crystal, space group, system, theory, remark, result, experiment
AgK5O2Se, P4/mmm, -2% [001] uniaxial strain, DFT (LDA), doubtful, orientationally averaged effective hole mass (harmonic average) 1.945 m₀, -
GeH3BCl5AsSi, P21/m, pressure: 1 GPa, r2SCAN+D3(BJ), doubtful, orientationally averaged effective hole mass (harmonic average) 1.640 m₀, -
C6H8P2O4S, P21/m, -, rev-vdW-DF2, -, orientationally averaged effective hole mass (harmonic average) 0.957 m₀, -
SnGeSTe, Pm, -3% [010] uniaxial strain, TPSS, doubtful: the gap is so narrow that the bands may be inverted, orientationally averaged effective hole mass (harmonic average) 0.316 m₀, -
Ca3Al3Ge2NbO14, P321, -, TASK, -, orientationally averaged effective hole mass (harmonic average) 2.656 m₀, -
alpha-NiMoO4, C2/m, -, HISS, -, orientationally averaged effective hole mass (harmonic average) 1.569 m₀; maximum local spin moment 1.770 μ_B, "ordered moment 1.45 μB (for Ni, 1.5 K, neutron powder diffraction)"
CdClI, P21/m, +3.6% [001] uniaxial strain, HSE06+D3, doubtful, orientationally averaged effective hole mass (harmonic average) 0.683 m₀, -
H2Ca2O3, P-3m1, -1.6% uniaxial strain along [11-20], GLLB-SC, doubtful, orientationally averaged effective hole mass (harmonic average) 2.149 m₀, -
Sc2In2GaN5, R3m, at 5 GPa, SCAN, doubtful, orientationally averaged effective hole mass (harmonic average) 0.461 m₀, -
CoHgCsH6, P312, pressure: 3 GPa, vdW-DF3-opt1, doubtful, orientationally averaged effective hole mass (harmonic average) 5.893 m₀, -
ordered Zr0.25Ti0.75O2, Pm, +2.4% [010] uniaxial strain, DFT-PBEsol, -, orientationally averaged effective hole mass (harmonic average) 1.527 m₀; E_strain 5.905 meV/atom; applied uniaxial stress (σ > 0 for tension) 6.477 GPa, -
Rh3Li2NaS6, R-3, +0.8% [0001] uniaxial strain, DFT-PBEsol, -, orientationally averaged effective hole mass (harmonic average) 1.259 m₀; E_strain 0.238 meV/atom; applied uniaxial stress (σ > 0 for tension) 0.588 GPa, -